Simulation summary

[PET-OMat-S (machine-learned potential)] intermetallic MnFeCo₃Pt₃ (Pmmm): enthalpy of formation = -0.15 eV per atom
[PBEsol] VSe2, sheet: ionisation energy = 5.50 eV
[PBEsol] Zn₂SSe (R3m), +1.6% [0001] uniaxial strain, lateral dimensions fixed: lowest zone-center optical phonon frequency (negative if imaginary) = 62.31 cm⁻¹, average high-frequency dielectric constant = 6.764
[PBE] barium strontium titanium oxide (BaSrTi₂O₆) (P4/mmm), uniaxial [001] strain of +0.5%: calculated band gap = 1.79 eV [experimental value: BaSrTi2O6 (alloy, Pm-3m): band gap = 3.46 eV (film, optical absorption edge)]
[PBEsol] zircon-type ScPO₄, uniaxial [110] strain of +0.75% (remark: without LO-TO splitting): highest-frequency Γ mode without LO–TO splitting = 1053 cm⁻¹
[PBEsol] copper oxide (Cu₂O) (Pn-3m), uniaxial [111] strain of +1.5%: lowest zone-center optical phonon frequency (negative if imaginary) = 60.47 cm⁻¹
[GFN1-xTB (tight binding)] tantalum niobium selenide (TaNb₃Se₆) (Pm), biaxial ε_∥ = +2%, (001) plane: density of states within about 0.2 eV of the Fermi energy = 0.880 states/eV per atom, ΔE vs. the undeformed cell = 4.181 meV atom⁻¹, average in-plane stress (tensile positive) = 1.552 GPa
[AM05] intermetallic Mo₂Co (Fm-3m), pressure: 4 GPa: volume = 14.8 A^3/atom
[PBE+D3(BJ)] SnCa₆GeO₂ (P4/mmm), biaxial ε_∥ = +2.4%, (001) plane: ΔE vs. the undeformed cell = 9.865 meV atom⁻¹, average in-plane stress (tensile positive) = 3.017 GPa
[LDA] ZnBeSeTe (R3m): calculated band gap = 1.09 eV
[PBEsol] intermetallic Ti₂Ta₂Co₅Ni (P4mm), uniaxial [001] strain of -2%: strain averaged over the two transverse directions = 0.904 %
[MACE-MPA-0 (machine-learned potential)] intermetallic MnPdAgIn (F-43m): volume = 17.3 A^3/atom